## Al₅CoLa (space group P4/mmm), at 4.5 GPa
r²SCAN results
calculated band gap Eg: 0.00 eV

## GaZn₃ScO₆ (space group R3m)
mBEEF results
calculated band gap Eg: 2.28 eV

## TaNbTiN₃ (space group Cm)
BLYP results
calculated band gap Eg: 0.00 eV

## AuRb₄HCl₂ (space group P2/m), on the lattice of Cs4AuHCl2
r2SCAN+D3(BJ)-ATM results
calculated band gap Eg: 2.56 eV

## Al₃Cu₂Sr (space group P6/mmm)
HSE results
calculated band gap Eg: 0.00 eV

## ScAgSSe (space group R3m)
HSE results
calculated band gap Eg: 1.95 eV

## ZnY₂Si (space group Amm2)
GGA-PBEsol results
calculated band gap Eg: 0.00 eV

## NbS₂IBr (space group P1̄), on the lattice of NbSe2IBr
HSE06+D3(BJ) results
calculated band gap Eg: 2.22 eV

## zinc-blende ZnSe (space group F-43m)
HISS results
calculated band gap Eg: 2.86 eV
lab value: band gap = 2.7 eV (bulk)

## Rh₉MoCr₂ (space group P3̄m1)
PBEsol+SOC results
calculated band gap Eg: 0.00 eV

## WRu3Co2 (space group P-6m2)
HSE results
calculated band gap Eg: 0.00 eV

## LiBC (space group P6̄m2)
HSE results
calculated band gap Eg: 0.00 eV

## ZnCd₃S₂Te₂ (space group Pmm2)
HSE results
calculated band gap Eg: 1.44 eV

## Sb₂Se₃ (space group P3̄m1)
rev-vdW-DF2 results
remark: doubtful: the gap is so narrow that the bands may be crossed or inverted
calculated band gap Eg: 0.06 eV
lab value: Sb2Se3 (phase not stated): band gap = 1.2 eV (direct, approximate)

## HgCdSe₂ (space group P3m1), 4 + 4 superlattice
SCAN0 results
calculated band gap Eg: 1.07 eV

## Pt₅AgY₂P₂ (space group I4mm)
r²SCAN results
calculated band gap Eg: 0.00 eV

## Hf2SnS4Se2 (space group P-3m1), +3.6% shear strain between [0001] and [1-100]
DD-r2SCANH results
calculated band gap Eg: 1.48 eV

## AuTa₄C₂S (space group P6̄m2)
HSE results
calculated band gap Eg: 0.00 eV

## YAgAs (space group P-6m2)
HSE results
calculated band gap Eg: 0.00 eV

## BaO (space group P63/m)
WC results
calculated band gap Eg: 1.58 eV
lab value: BaO (phase not stated): band gap = 3.98 eV (2 K, direct, at X)

## In₂ZnS₂Se₂ (space group C2)
B1WC results
calculated band gap Eg: 2.08 eV

## MoSi (space group Pm3̄m)
HSE results
calculated band gap Eg: 0.00 eV

## Al₃V₄ (space group I4/mmm)
GGA-PBEsol results
calculated band gap Eg: 0.00 eV

## Sc2Pt2Zn (space group C2/m)
HISS results
calculated band gap Eg: 0.00 eV

## Ca₂SSe (space group R3m), on the lattice of Sr2SSe
r²SCAN results
calculated band gap Eg: 2.76 eV

## CuZr₂Y (space group P4mm)
HSE results
calculated band gap Eg: 0.00 eV

## Cd2Hg2ZnSe5 (space group Cm)
LC-ωPBE results
calculated band gap Eg: 5.36 eV

## Sn₃HfS₇Se (space group R3m)
HSE12 results
calculated band gap Eg: 1.75 eV

## SO₃ (space group P2₁/c)
evGW@r2SCAN results
calculated band gap Eg: 10.29 eV

## double perovskite ScBa₂SbO₆
r2SCANh+SOC results
calculated band gap Eg: 5.12 eV
lab value: band gap = 4.2 eV (powder, diffuse reflectance)

## MnMg₂I₆ (space group C2/m)
r2SCAN+rVV10 results
calculated band gap Eg: 2.37 eV

## NbO-type WN, -1% biaxial strain in the (001) plane
DFT-LDA results
calculated band gap Eg: 0.00 eV